Experiment gives KCuZrS3 (Cmcm) an optical gap of 1.4 eV (at an unstated temperature, by diffuse reflectance, on a powder). PBE gives KCuZrS₃ [Cmcm] (+1% biaxial strain parallel to (100)) a computed band gap of 0.58 eV.